NbN (P63mc), at 6 GPa; BLYP; electronic density of states near the Fermi level (within about 0.2 eV) 0.304 states/eV per atom; average v_F 3.184 10⁵ m/s
Ru₅Pt₃Ag₂ (Cmmm), uniaxial [100] strain of +3%, laterally clamped; GGA-PBE; net spin moment 0.2 μ_B/atom
ordered Sn₀.₁₂₅Ge₀.₁₂₅Si₀.₇₅ (R3m), under biaxial strain of +3.6% in the (0001) plane; GGA-PBEsol; elastic strain energy 30.57 meV atom⁻¹; average in-plane stress (tensile positive) 5.872 GPa
HfWTi₂O₈ (Pm), under biaxial strain of -0.5% in the (001) plane; LAK (remark: doubtful); electronic density of states near the Fermi level (within about 0.4 eV) 0.394 states/eV per atom
Mg2ZnO3 (P-6m2); GGA-PBE; volume per atom 12 A^3/atom
ZrGe (Cmcm); GGA-PBE; electronic density of states near the Fermi level (within about 0.4 eV) 0.410 states/eV per atom
VSi₃C₄ (P3m1); rev-vdW-DF2; electronic density of states near the Fermi level (within about 0.2 eV) 0.289 states/eV per atom; spin polarization near E_F -24.09 %; largest local spin magnetic moment μ_spin 0.410 μB
ordered CdSe₀.₇₅S₀.₂₅ (P4̄3m); GGA-PBEsol; volume per atom 27 A^3/atom
WCo₂Ni₂Si₇ (R3m), under biaxial strain of +0.5% in the (0001) plane; GGA-PBEsol; electronic density of states near the Fermi level (within about 0.4 eV) 0.340 states/eV per atom; elastic strain energy 0.714 meV atom⁻¹; average in-plane stress (tensile positive) 1.627 GPa
ordered ZnS₀.₇₅Te₀.₂₅ (Cm), under biaxial strain of -2% in the (001) plane; r²SCAN (remark: doubtful); harmonic mean of the directional hole effective masses 0.372 m₀
ScAlTe₂H₂ (Pmm2), at p = 16 GPa; GGA-PBEsol; electronic density of states near the Fermi level (within about 0.2 eV) 0.192 states/eV per atom
LiBiO3 (R-3); revPBE; Debye temperature derived from elastic moduli 248.5 K
CoAu₆Si (P4/mmm); DFT-LDA (remark: doubtful); cell parameter a 4.062 Å; unit cell dimension c 7.619 Å
Sr₂TiPbO₆ (P4/mmm); r²SCAN (remark: doubtful); harmonic mean of the directional hole effective masses 0.530 m₀
AlB₃As₄ (Imm2); GFN1-xTB (tight binding) (remark: doubtful: it relaxed to a cell whose proportions differ from the given one's by over 8%); electronic density of states near the Fermi level (within about 0.2 eV) 0.191 states/eV per atom
NiHgPb₄ (I422); GGA-PBE; density 11.50 g/cm³; mean nearest-neighbour distance 3.026 Å; cell parameter a 7.524 Å; unit cell dimension c 5.550 Å; ⟨d_NN⟩ (Ni site, 10-fold coordination) 3.076 Å
B2 ZrRu; GGA-PBEsol; density 9.456 g/cm³; mean nearest-neighbour distance 2.799 Å; cell parameter a 3.232 Å; ⟨d_NN⟩ (Zr site, 8-fold coordination) 2.799 Å [expt.: a = 3.25 Å (diffraction)]
CaSrSn2O6 (P4/mmm); GGA-PBE (remark: doubtful); harmonic mean of the directional hole effective masses 1.044 m₀
cubic SrTiO₃ (Pm3̄m), +0.8% uniaxial deformation along [111]; GGA-PBE; elastic strain energy 0.544 meV atom⁻¹; uniaxial stress (+ tensile, − compressive) 2.133 GPa
CdNiSe₂ (R3m), under biaxial strain of -0.8% in the (0001) plane; r²SCAN; net spin moment 0.4 μ_B/atom
PbSeO₄ (C2/c); SevenNet-l3i5 (machine-learned potential); lowest zone-center optical phonon frequency (negative if imaginary) -77.82 cm⁻¹
Hf₃VC₄ (Pm3̄m); SevenNet-0 (machine-learned potential); polycrystalline P-wave velocity 6.392 km/s; transverse sound velocity v_t of the polycrystalline aggregate 3.624 km/s; Debye temperature derived from elastic moduli 527.3 K
InGaAl3N5 (R3m); r²SCAN; electron band mass 0.25 m₀
Co₄GeBi (P6̄m2); DFT-LDA; electronic density of states near the Fermi level (within about 0.2 eV) 1.210 states/eV per atom; largest local spin magnetic moment μ_spin 0.000 μB
ordered W₀.₅Mo₀.₅SeTe (P6̄m2); GGA-PBE (remark: doubtful); electron band mass 0.48 m₀
6H-SiC, relaxed from P63mc polymorph 2; WC (remark: doubtful: it includes the strain energy of another functional's geometry); energy relative to zinc blende -0.89 meV atom⁻¹
ordered Ga₀.₇₅Al₀.₂₅Sb₀.₂₅P₀.₂₅As₀.₅ (Pm), under biaxial strain of -1.5% in the (001) plane; GGA-PBEsol; elastic strain energy 5.065 meV atom⁻¹; average in-plane stress (tensile positive) -2.244 GPa
Na4Br3Cl (Pm-3m), +2% biaxial strain in the (001) plane, other dimensions held; DFT-LDA; harmonic mean of the directional hole effective masses 0.944 m₀; elastic strain energy 3.536 meV atom⁻¹; average in-plane stress (tensile positive) 1.240 GPa
HfZr2TiSi4 (Pmm2); WC; electronic density of states near the Fermi level (within about 0.2 eV) 0.439 states/eV per atom
BeAu₄S₆ (R3̄m); GGA-PBE; formation enthalpy 0.0 eV atom⁻¹
Ta₄Pt₃Ni₉ (P6̄m2); GGA-PBE; formation enthalpy -0.4 eV atom⁻¹
AuCu3-type YTl3 (Pm-3m); LDA (VWN) (remark: doubtful); electronic density of states near the Fermi level (within about 0.2 eV) 0.489 states/eV per atom